First-principles data

DFT-r2SCAN run on Pb₄ZnSSe₄ [Imm2, orthorhombic] (remark: without LO-TO splitting) finished: highest phonon wavenumber at q = 0 (without LO–TO splitting) = 203 cm⁻¹
DFT-PBEsol run on cubic CaGeO₃ perovskite [Pm3̄m, cubic] (remark: without LO-TO splitting) finished: highest phonon wavenumber at q = 0 (without LO–TO splitting) = 691 cm⁻¹
DFT-r2SCAN run on Cu₂Cs₂Cl₂IBr [Amm2, orthorhombic], +4.5% [001] uniaxial strain, lateral dimensions fixed (remark: without LO-TO splitting) finished: highest phonon wavenumber at q = 0 (without LO–TO splitting) = 233 cm⁻¹
DFT-r2SCAN run on FrAgF5 [C2/m], -1% biaxial strain in the (010) plane (remark: without LO-TO splitting) finished: highest phonon wavenumber at q = 0 (without LO–TO splitting) = 605 cm⁻¹
rVV10 run on Sn₂ZrS₅Se [P3m1, trigonal], +1.6% (0001) biaxial strain, out-of-plane dimension fixed (remark: without LO-TO splitting) finished: highest phonon wavenumber at q = 0 (without LO–TO splitting) = 314 cm⁻¹
DFT-r2SCAN run on LuScZnIn [I4/mmm], -3% biaxial strain in the (110) plane (remark: without LO-TO splitting) finished: highest phonon wavenumber at q = 0 (without LO–TO splitting) = 215 cm⁻¹
DFT-PBEsol run on Ga₂In₅As₃Sb₄ [R3m, rhombohedral] (remark: without LO-TO splitting) finished: highest phonon wavenumber at q = 0 (without LO–TO splitting) = 237 cm⁻¹
DFT-r2SCAN run on barium tin tungsten oxide BaSnWO₆ [P312, trigonal] (remark: without LO-TO splitting) finished: highest phonon wavenumber at q = 0 (without LO–TO splitting) = 781 cm⁻¹
DFT-HSE06 run on PbSiO3 [Pm-3m] (remark: without LO-TO splitting) finished: highest phonon wavenumber at q = 0 (without LO–TO splitting) = 570 cm⁻¹
rigid-ion Morse (force field) run on titanium tin oxide Ti₂SnO₆ [Ima2, orthorhombic] (remark: without LO-TO splitting) finished: highest phonon wavenumber at q = 0 (without LO–TO splitting) = 947 cm⁻¹
DFT-PBEsol run on Hf₄CO [P2/m, monoclinic] (remark: without LO-TO splitting) finished: highest phonon wavenumber at q = 0 (without LO–TO splitting) = 592 cm⁻¹
r2SCAN+D3(BJ) run on Ta2Sn2S7Se [P3m1], +1.5% uniaxial strain along [11-20] (remark: without LO-TO splitting) finished: highest phonon wavenumber at q = 0 (without LO–TO splitting) = 383 cm⁻¹
DFT-HSE06 run on intermetallic AgPtCu [P4/nmm, tetragonal], constrained to the CoPtCu lattice (remark: without LO-TO splitting) finished: highest phonon wavenumber at q = 0 (without LO–TO splitting) = 289 cm⁻¹
SG4 run on InGa3As4 [P-43m] (remark: without LO-TO splitting) finished: highest phonon wavenumber at q = 0 (without LO–TO splitting) = 252 cm⁻¹
DFT-HSE06 run on lutetium gallium nitride LuGa₂N₃ [Imm2, orthorhombic], constrained to the LuAl₂N₃ lattice (remark: without LO-TO splitting) finished: highest phonon wavenumber at q = 0 (without LO–TO splitting) = 717 cm⁻¹
DFT-r2SCAN run on SrPt5 [P6/mmm] (remark: without LO-TO splitting) finished: highest phonon wavenumber at q = 0 (without LO–TO splitting) = 207 cm⁻¹
DFT-r2SCAN run on Sc₃As₂S [P3̄m1, trigonal] (remark: without LO-TO splitting) finished: highest phonon wavenumber at q = 0 (without LO–TO splitting) = 295 cm⁻¹
MACE-MPA-0+D3(BJ) (machine-learned potential) run on GaAgSTe [Cc, monoclinic] (remark: without LO-TO splitting) finished: highest phonon wavenumber at q = 0 (without LO–TO splitting) = 318 cm⁻¹
PET-OMAD-S (machine-learned potential) run on tin arsenide SnAs [P6₃/mmc, hexagonal] (remark: without LO-TO splitting) finished: highest phonon wavenumber at q = 0 (without LO–TO splitting) = 169 cm⁻¹
PET-OMAD-S (machine-learned potential) run on cadmium mercury zinc telluride CdHgZn₃Te₅ [Imm2, orthorhombic] (remark: without LO-TO splitting) finished: highest phonon wavenumber at q = 0 (without LO–TO splitting) = 191 cm⁻¹
DFT-r2SCAN run on MgMnCo2 [P4/mmm] (remark: without LO-TO splitting) finished: highest phonon wavenumber at q = 0 (without LO–TO splitting) = 293 cm⁻¹
r2SCAN+D3(BJ) run on 3R-TaSe₂, at 4 gigapascals (remark: without LO-TO splitting) finished: highest phonon wavenumber at q = 0 (without LO–TO splitting) = 262 cm⁻¹
PET-OMAD-S+D3(BJ) (machine-learned potential) run on B4P2AsSb [Amm2] (remark: without LO-TO splitting) finished: highest phonon wavenumber at q = 0 (without LO–TO splitting) = 757 cm⁻¹
PET-OMat-S+D3(BJ) (machine-learned potential) run on hafnium zirconium tin selenide HfZrSnSe₆ [P312, trigonal], (0001) plane strained biaxially by -0.5% (remark: without LO-TO splitting) finished: highest phonon wavenumber at q = 0 (without LO–TO splitting) = 238 cm⁻¹
DFT-PBEsol run on TlPSSe₂ [Immm, orthorhombic] (remark: without LO-TO splitting) finished: highest phonon wavenumber at q = 0 (without LO–TO splitting) = 504 cm⁻¹
PET-OMat-S (machine-learned potential) run on Ga₂AsSb [Cm, monoclinic] (remark: without LO-TO splitting) finished: highest phonon wavenumber at q = 0 (without LO–TO splitting) = 241 cm⁻¹
PET-OMat-S (machine-learned potential) run on yttrium platinum telluride Y₂PtTe [R3m, rhombohedral] (remark: without LO-TO splitting) finished: highest phonon wavenumber at q = 0 (without LO–TO splitting) = 183 cm⁻¹
DFT-PBEsol run on CuPt-ordered InAlP2 [R3m] (remark: without LO-TO splitting) finished: highest phonon wavenumber at q = 0 (without LO–TO splitting) = 418 cm⁻¹
N12 run on NaCl-type SrO, under +3.6% shear between [001] and [110] (remark: without LO-TO splitting) finished: highest phonon wavenumber at q = 0 (without LO–TO splitting) = 201 cm⁻¹; vs experiment: unstrained SrO (Fm-3m): highest zone-centre phonon 224.2 cm⁻¹ (TO mode)
PET-OMat-S (machine-learned potential) run on Cr₂Zr₂Sc₄ON [I4/mmm, tetragonal] (remark: without LO-TO splitting) finished: highest phonon wavenumber at q = 0 (without LO–TO splitting) = 474 cm⁻¹
r2SCAN+D3(BJ) run on HfSnSSe₃ [P3m1, trigonal] (remark: without LO-TO splitting) finished: highest phonon wavenumber at q = 0 (without LO–TO splitting) = 326 cm⁻¹
GAM run on beryllium cadmium zinc selenide Be₂CdZnSe₄ [P3m1, trigonal] (remark: without LO-TO splitting) finished: highest phonon wavenumber at q = 0 (without LO–TO splitting) = 502 cm⁻¹